Computed values

* Ba3Mg4Zn2Sb6 in P31m: DFT-r2SCAN volume 31.4 Å³/atom
* Sc3Pt2Sn3 in P-62m: PET-OMat-S (machine-learned potential) volume 20.8 Å³/atom
* In3AlAs4 in Fmm2: DFT-PBEsol volume 26.7 Å³/atom
* Au8Sn in I4/mmm: DFT-r2SCAN volume 18.1 Å³/atom
* RuRhZnSn in F-43m: DFT-r2SCAN volume 14.9 Å³/atom
* Al3GaN3P in Pm: SevenNet-l3i5 (machine-learned potential) volume 12.8 Å³/atom
* BeHg3S4 in P-43m: optB86b-vdW volume 22.7 Å³/atom
* Hf2N2Se in Immm: DFT-PBEsol volume 17.2 Å³/atom
* Mg2NiO3 in P-3m1: rigid-ion Morse (force field) volume 9.4 Å³/atom
* BaSr2AlO in P4/mmm: PBEsol+D3 volume 27.8 Å³/atom
* Ta5Mo4Co in P4/mmm: DFT-r2SCAN volume 16.2 Å³/atom
* WMo2S5Te in Cm: r2SCAN+D3(BJ) volume 19.4 Å³/atom
* Hf2Pt3S7Se3 in Cm: r2SCAN+D3(BJ) volume 21.5 Å³/atom
* In3AlGa2As3Sb3 in P31m: GAM volume 31.2 Å³/atom
* MnTi2S4 in C2/m: DFT-r2SCAN (remark: doubtful) volume 17.7 Å³/atom
* In3AlPAs3 in Pmm2: DFT-PBEsol volume 26.0 Å³/atom
* Ca3Pd2As4 in C2/m: DFT-r2SCAN volume 21.6 Å³/atom
* Ag6Cu3Al5Sn in Fmm2: rVV10 volume 17.0 Å³/atom
* Cs6K4AgAuBi4 in C2/m: DFT-PBEsol volume 41.8 Å³/atom
* PdNi2Sn4 in C2/m: PET-MAD-S 1.6 (machine-learned potential) volume 18.8 Å³/atom
* In3GaAl6As6Sb4 in C2: PET-OMat-S+D3(BJ) (machine-learned potential) volume 27.0 Å³/atom
* TlMnCl3 in Pnma: r2SCAN+rVV10 volume 24.4 Å³/atom
* Cs3RbBr4F4 in Amm2: SevenNet-l3i5 (machine-learned potential) volume 31.9 Å³/atom
* FePt3Ni4 in Immm: SevenNet-0 (machine-learned potential) volume 12.9 Å³/atom
* Ni2AgAl3 in P3m1: PET-OMat-S (machine-learned potential) volume 14.1 Å³/atom
* Tl2MnBr6 in Fm-3m: DFT (LDA) volume 26.2 Å³/atom
* Sr3LaMgIn3 in R3m: DFT-PBEsol volume 31.7 Å³/atom
* FeNi5Pt8In2 in Fmmm: DFT-PBEsol volume 14.0 Å³/atom
* Ba2IrRhSb2F2 in P-4m2: PET-MAD-S 1.6 (machine-learned potential) volume 22.8 Å³/atom
* BaMg6Ag4 in P-6m2: DFT-PBEsol volume 22.2 Å³/atom
* HoFe3BC in P6_3/mmc: DFT-PBEsol volume 10.2 Å³/atom
* BaPb2C2O6F2 in R-3m: rVV10 volume 14.1 Å³/atom [experimental value: volume 14.03 Å³/atom (293 K, diffraction)]